Computed values

When the (100) face of rutile titanium dioxide (7.0 Å thick layer) is calculated with DFT-PBE, the electron affinity is 5.68 eV. In the lab, TiO2 (rutile, P42/mnm) shows an electron affinity of 4 eV (single crystal, derived from Au barrier height, assuming effective mass 9 m0, Au Schottky barrier).

We ran DFT (LDA) on the (111) face of fluorite-type titanium hydride (15.3 Å thick layer) and found that its calculated band gap is 0.00 eV. In experiments on bulk TiH2 (Fm-3m), the band gap is 0 eV (metallic, no gap).

When Br₄CsI₂RbSn (No. 119) is calculated with DFT-HSE06 (remark: doubtful: it includes the strain energy of another functional's geometry), the energy of mixing from CsRbSnI6 and CsRbSnBr6 in the F-43m structure is 5.001 meV/atom.

We ran DFT-PBEsol on a neutral As vacancy (site 2 of 5) in Ga6PAs5 (P3m1) (36-atom cell) and found that its mean outward shift of the defect site's first shell of neighbours is -0.282 Å and its largest shift of a host atom is 0.367 Å.

We ran DFT-r2SCAN on the (111) face of gold (Au) (12.0 Å thick layer) and found that its density of states within about 0.2 eV of the Fermi level is 0.292 states/eV per atom.

When PdPtSi₂ (No. 11) is calculated with MACE-MPA-0 (machine-learned potential), the energy of formation is -0.63 eV/atom.

When the (110) face of thortveitite-type cadmium pyrovanadate (5.5 Å thick layer) is calculated with DFT-PBE, the electron affinity is 4.70 eV.

We ran DFT-PBEsol on the (11-20) surface of NaBeAs (P63/mmc) (9.6 Å film) and found that its calculated band gap is 1.46 eV.